Simulation summary

compound, space group, system, theory, remark, result, experiment
Ga3Al2PAs4, R3m, -, PET-MAD-S 1.6 (machine-learned potential), -, formation energy from the elements -0.52 eV per atom, -
alpha-AuO₂F₆, -, -, HSE06+D3(BJ), -, maximum atom-resolved spin moment 0.316 μ_B, -
ordered Mg₀.₂₅Hg₀.₇₅Te, I4̄2m, -, r²SCAN, -, elastic tensor component C33 50.00 GPa; elastic tensor component C44 19.75 GPa; isotropic Poisson ratio (VRH) 0.344; longitudinal sound speed in the polycrystalline material 2.926 km/s; shear sound speed (polycrystalline) 1.428 km/s; θD from elastic constants 145.9 K, -
elpasolite Cs2LiYCl6, Fm-3m, -, optB88-vdW, -, computed lowest direct bandgap 4.779 eV, band gap = 7.5 eV (estimate from optical spectroscopy)
YRuIrGa2, I-4m2, -, PBEsol, -, mean atomic volume 17.5 Å³ per atom, -
AgInTe₂, I4̄2d, P = 0.5 GPa, r²SCAN, without LO-TO splitting, ω_max(Γ) 167 cm-1, AgInTe2 (I-42d) at ambient pressure: highest zone-centre phonon = 168 cm⁻¹ (far-infrared reflectivity)
FeAuF₆, R3̄, +0.8% biaxial strain parallel to (101̄0), PBEsol, -, mean atomic volume 14.9 Å³ per atom, -
ordered Sn₀.₅Ge₀.₅S₀.₅Te₀.₂₅Se₀.₂₅, Pm, -, HSE06, doubtful: it includes the strain energy of another functional's geometry, mixing energy relative to SnGeSSe and SnGeSTe in the Pmn21 structure 3.615 meV atom⁻¹, -
L12 TiCo₃, -, -1.5% biaxial strain parallel to (001), MEAM (force field), -, "strain-induced change in total energy 4.831 meV atom⁻¹; average in-plane normal stress (+ tensile, − compressive) -4.445 GPa", -
Ag2Se, Pnma, -, r²SCAN, -, mean atomic volume 20.4 Å³ per atom, Ag2Se (P212121): volume = 19.80 Å³/atom (diffraction)
Pb₆CdSe₇, I4/mmm, -, SCAN, -, computed lowest direct bandgap 0.752 eV, -
Y₂PdAg, P4/mmm, +1% biaxial strain parallel to (110), PET-OMat-S (machine-learned potential), -, "strain-induced change in total energy 1.646 meV atom⁻¹; average in-plane normal stress (+ tensile, − compressive) 1.109 GPa", -